Calculated properties

Compound & Symmetry & Method & Volume per atom [A^3/atom] & expt. \\
\hline
B2 ZrCo & Pm-3m & DFT-r2SCAN & 16.5 & volume = 16.29 Å³/atom (diffraction) \\